Computed values

At the PBE+D3(BJ) level, trigonal GeSSe (#156) shows a ρ of 4.888 g/cm^3, a mean nearest-neighbor separation of 2.480 Å, an a of 3.507 Å, a c-axis lattice parameter of 5.858 Å and an average nearest-neighbor distance at the 6-coordinate Ge site of 2.495 Å. Experimentally, GeSSe (β) has a density of 3.6 g/cm³ (after shock compression).
According to PBEsol, tetragonal K2MnF4 (#139) (ε_biax = +0.5% in the (001) plane) has an a of 4.178 Å, a c-axis lattice parameter of 13.06 Å, a ρ of 3.045 g/cm^3, a mean nearest-neighbor separation of 2.220 Å, a shortest center-to-vertex distance in the K coordination polyhedron of 2.565 Å and a longest K–neighbour distance in the first coordination sphere of 2.961 Å. Experimentally, unstrained K2MnF4 (K2NiF4 type, I4/mmm) has a density of 3 g/cm³ (pycnometry). Experimentally, unstrained K2MnF4 (tetragonal, I4/mmm) has a = 4.171, c = 13.259 Å.
At the PET-MAD-S 1.6+D3(BJ) (machine-learned potential) level, tetragonal Ba2TiSnO6 (#123) (ε_biax = -1.5% in the (110) plane) shows a mean atomic volume of 13.0 Å^3/atom.
According to PBEsol, a two-dimensional crystal of ZrSnSe3Te (biaxial in-plane strain ε = +3%) has a DOS near EF (about ±0.2 eV) of 0.188 states/eV per atom, a ΔE vs. the undeformed cell of 15.70 meV atom⁻¹ and an average in-plane stress (tensile positive) of 1.847 N/m.
At the PBE level, rhombohedral AgBiO2 (#166) shows a mean atomic volume of 18.9 Å^3/atom.
According to GFN1-xTB (tight binding), fluorite-type NiSi2 (-2.4% strain applied along the [001] axis) has a mean atomic volume of 15.0 Å^3/atom. In experiments on unstrained NiSi2 (Fm-3m), the volume is 13.17 Å³/atom (diffraction).
According to GFN1-xTB (tight binding), 21R-SiC (+4.5% strain applied along the [1-100] axis) has a hole effective mass mh* harmonically averaged over directions of 0.850 m₀. In experiments on unstrained SiC (alpha, wurtzite, P63mc), the hole mass is 1 m_e (300 K).
According to optB86b-vdW, Li2MgZrO4 (I-4m2) (+0.8% uniaxial strain along [001]) has a ΔE vs. the undeformed cell of 0.099 meV atom⁻¹ and a uniaxial stress (tension positive) of 0.793 GPa.
At the PBE level, SnGeSb4Se8 (P1) (remark: doubtful: the gap is so narrow that the bands may be crossed or inverted) shows a theoretical smallest direct gap of 0.107 eV.
At the LDA (VWN) level, trigonal ordered Hf0.5Zr0.5S2 (#164) (-1.6% strain applied along the [1-100] axis) shows an effective mass of electrons of 0.48 m₀.
According to PBEsol, trigonal AgGaSeTe (#156) (constrained to the AuGaSeTe lattice) has a theoretical energy gap of 0.00 eV.
At the MACE-MPA-0 (machine-learned potential) level, tetragonal AuGaSeTe (#123) shows a mean atomic volume of 23.2 Å^3/atom.
According to EAM (force field), Ti3Al (P63/mmc) (-0.5% uniaxial strain along [0001]) has a mean atomic volume of 17.2 Å^3/atom. Experiment gives unstrained Ti3Al (P63/mmc) a volume of 16.72 Å³/atom (300 K, diffraction).
At the PET-OMat-S (machine-learned potential) level, orthorhombic ordered Sn0.5Ge0.25Si0.25 (#25) (ε_biax = +1.5% in the (001) plane) shows a ΔE vs. the undeformed cell of 2.954 meV atom⁻¹ and a mean in-plane stress (negative in compression) of 1.128 GPa.
According to LDA, tetragonal Ca2NbSnO6 (#123) (constrained to the Sr2NbSnO6 lattice) has a theoretical energy gap of 0.00 eV.
According to PBE, PbPd3S4 (Pmmm) has a formation enthalpy of -0.27 eV atom⁻¹.
At the PBEsol level, monoclinic ordered Ga0.75Al0.25As (#8) (uniaxial ε_[001] = +4.5%, ε⊥ = 0) (remark: doubtful) shows a ΔE vs. the undeformed cell of 16.18 meV atom⁻¹.
According to PBEsol, orthorhombic TaGeSi (#43) has a mean atomic volume of 15.2 Å^3/atom.
At the PBE level, tetragonal SnO2 (#137) (constrained to the ZrO2 lattice) (remark: without LO-TO splitting) shows a highest-frequency Γ mode without LO–TO splitting of 677 1/cm. In experiments on unstrained SnO2 (rutile, P42/mnm), the highest zone-centre phonon is 779.5 cm⁻¹ (powder, 80 K, Raman spectroscopy).
According to LDA, CuAu-ordered In0.5Ga0.5Sb (remark: doubtful: the run may have ended in a false, metastable or unconverged electronic or spin state) has a G_VRH of 24.33 GPa, a VRH-averaged elastic modulus E of 63.12 GPa, a second-order elastic constant C11 of 84.04 GPa, a second-order elastic constant C12 of 31.52 GPa, an isotropic Poisson ratio (VRH) of 0.297 and a Vickers hardness (empirical model) of 3.673 GPa.
According to PBE, a two-dimensional crystal of TaSnTe4 has a formation enthalpy of -0.21 eV atom⁻¹.
According to PBE, rhombohedral CdInAlO4 (#160) (+1% strain applied along the [0001] axis) has an average transverse strain of -0.366 %.
According to PBEsol, CdZn2O3 (Cm) (+3.6% biaxial strain in the (001) plane) has a mean atomic volume of 13.7 Å^3/atom.
According to rVV10, alpha-SnO (P4/nmm) has a G_VRH of 22.22 GPa, a VRH-averaged elastic modulus E of 56.10 GPa, a second-order elastic constant C11 of 89.70 GPa, a second-order elastic constant C12 of 80.38 GPa and a second-order elastic constant C13 of 16.35 GPa.
According to SevenNet-l3i5 (machine-learned potential), trigonal BaSr2Zr3O9 (#164) has a mean atomic volume of 15.0 Å^3/atom.
According to GFN1-xTB (tight binding), a two-dimensional crystal of NbPtS4 (biaxial in-plane strain ε = +2.4%) has a ΔE vs. the undeformed cell of 6.997 meV atom⁻¹ and an average in-plane stress (tensile positive) of 1.349 N/m.
According to LDA, β1-Cu3Al (Fm-3m) (remark: doubtful: it includes the strain energy of another functional's geometry) has a total energy with respect to the Pmmm structure of -34.37 meV atom⁻¹.
At the PBEsol level, rhombohedral ordered ZnSn0.5Si0.5O3 (#146) shows a formation enthalpy of -1.88 eV atom⁻¹.
At the HSE06 level, a two-dimensional crystal of ordered Ge0.5Sn0.5Se2 shows a theoretical smallest direct gap of 1.013 eV.
According to HSE06, rhombohedral GeBi2Te4 (#166) (P = 3 GPa) has a theoretical energy gap of 0.68 eV. Experiment gives GeBi2Te4 (R-3m) at ambient pressure a band gap of 0.18 eV.
According to PBEsol, a sheet of MoSSe (+1.5% uniaxial strain in its plane, at right angles to a shortest lattice vector, other dimensions held) has a theoretical smallest direct gap of 1.607 eV.
At the GFN1-xTB (tight binding) level, Co4NiSi10 (R-3m) (+1.6% biaxial strain in the (10-10) plane) shows a ΔE vs. the undeformed cell of 3.896 meV atom⁻¹ and a mean in-plane stress (negative in compression) of 2.706 GPa.